First-principles data

1. WC in #194: PET-MAD-S 1.6 (machine-learned potential) energy of formation 0.0 eV/atom; vs lab value: WC (P-6m2): formation enthalpy -40.1 kJ/mol (at 298 K, by combustion calorimetry)
2. HfSe2 in #29: HSE energy of formation -1.3 eV/atom
3. Cr3Al in #223: RPA@r2SCAN energy of formation -0.1 eV/atom
4. YSc5SiSe3S2 in Cm: r2SCAN+rVV10 (remark: doubtful: it includes the strain energy of another functional's geometry) energy of formation -1.9 eV/atom
5. ordered Sn0.5Ge0.25Si0.25 in #160: PET-MAD-S 1.6 (machine-learned potential) energy of formation 0.1 eV/atom
6. HfTa3C3Si in R3m: SG4 (remark: doubtful: it includes the strain energy of another functional's geometry) energy of formation -0.7 eV/atom
7. CoRuAl in I4mm: RPA@PBEsol (remark: doubtful: it includes the strain energy of another functional's geometry) energy of formation -0.2 eV/atom
8. CsRbLiSb in #11: mBEEF energy of formation -0.6 eV/atom